Calculated properties

[HSE06 hybrid DFT] (001)-oriented AuBiTe surface [P213, no. 198], 10.3 Å film: theoretical band gap = 0.4 eV
[r2SCAN+rVV10] Pb4SnS5 [I4/m], (100) surface, 9.3 Å film (remark: doubtful: the cells may differ in a second way, such as a distortion that only some of them made, so their differences needn't come from the stated change): theoretical band gap = 1.3 eV; vs measured: bulk Pb0.8Sn0.2S (alloy, Pnma): band gap = 1.22 eV (295 K, diffuse reflectance)
[DFT (PBEsol)] Co8Li3ZnGe4 [I4/mmm]: theoretical band gap = 0.0 eV
[r2SCAN+D3(BJ)] cadmium carbodiimide (CdCN2) [I-42d, no. 122], (110) face, 3.4 Å film: theoretical band gap = 2.9 eV
[HSE06 hybrid DFT] carbon (C) [Fd-3m, no. 227], (111) face, 4.1 Å film, hydrogen-capped: theoretical band gap = 3.9 eV; vs measured: bulk C (diamond, Fd-3m): band gap = 5.47 eV
[N12-SX] Ba3IrC3N3 [P63/m, no. 176]: theoretical band gap = 1.3 eV
[HSE12s] (11-20)-oriented Li2TlAsI6 surface [R-3, no. 148], 10.8 Å film: theoretical band gap = 2.5 eV
[HISS] SrB2C2 [I4/mcm, no. 140]: theoretical band gap = 1.1 eV
[DFT-LDA] TaSnPtS6 [Cm, no. 8], 2D sheet, 1 layer: theoretical band gap = 0.0 eV
[vdW-DF-cx] In2Ga3As2Sb3 [Imm2]: theoretical band gap = 0.0 eV
[HSE06 hybrid DFT] (100)-oriented Pt4In surface [I4/m, no. 87], 12.5 Å film: theoretical band gap = 0.0 eV
[DFT (PBEsol)] (11-20)-oriented ordered Mg0.5Hg0.25Zn0.25S surface [P3m1, no. 156], 6.0 Å film: theoretical band gap = 2.2 eV
[GW (G0W0@r2SCAN)] LaTlSeTe [R3m], (11-20) surface, 4.5 Å film: theoretical band gap = 4.3 eV
[HISS+SOC] (110)-oriented YAgS2 surface [C2/m, no. 12], 11.5 Å film: theoretical band gap = 3.7 eV
[HSE06 hybrid DFT] (001)-oriented Au2Ag3In2 surface [C2/m, no. 12], 13.1 Å film: theoretical band gap = 0.0 eV
[HISS+SOC] (0001)-oriented SrCa8Bi6 surface [R-3, no. 148], 14.5 Å film: theoretical band gap = 1.3 eV
[HSE06 hybrid DFT] AgCuInGaSe2Te2 [C2]: theoretical band gap = 1.0 eV
[HSE06 hybrid DFT] Sn2Te5 [C2/m], (100) surface, 11.7 Å film: theoretical band gap = 1.3 eV
[HSE06 hybrid DFT] Ca3Zn [Pnma, no. 62]: theoretical band gap = 0.0 eV
[r2SCAN+D3(BJ)] WSTe [R3m, no. 160], 2D sheet, 4 layers: theoretical band gap = 0.4 eV
[HISS] Rh2ZnB [Cmcm, no. 63]: theoretical band gap = 0.0 eV
[HSE06 hybrid DFT] (001)-oriented HfVGe surface [P4/nmm, no. 129], 14.4 Å film: theoretical band gap = 0.0 eV
[OFR2] Co2Sn3 [P63/mmc], (0001) surface, 18.9 Å film: theoretical band gap = 0.0 eV
[HSE12s] Ta8Rh [I4/mmm, no. 139]: theoretical band gap = 0.0 eV
[HSE06 hybrid DFT] (100)-oriented BaRu2Ge2 surface [Fddd, no. 70], 6.3 Å film: theoretical band gap = 0.0 eV
[HISS] (010)-oriented PtGeTe surface [Pca21, no. 29], 18.9 Å film: theoretical band gap = 0.4 eV
[DFT (PBEsol)] NbW2Al [Immm]: theoretical band gap = 0.0 eV
[r2SCAN meta-GGA] TiMnSb [Pnma], (010) surface, 7.6 Å film (remark: doubtful): theoretical band gap = 0.0 eV
[DFT (PBEsol)] (010)-oriented LaYFe2CGe2 surface [Cm, no. 8], 4.0 Å film: theoretical band gap = 0.0 eV
[MVS] (100)-oriented PtGeS surface [Pca21, no. 29], 8.8 Å film: theoretical band gap = 0.3 eV
[HSE06 hybrid DFT] ordered MgNi5As1.5P0.5 [C2, no. 5]: theoretical band gap = 0.0 eV
[HSE06 hybrid DFT] nickel polonide (NiPo) [P63/mmc, no. 194]: theoretical band gap = 0.0 eV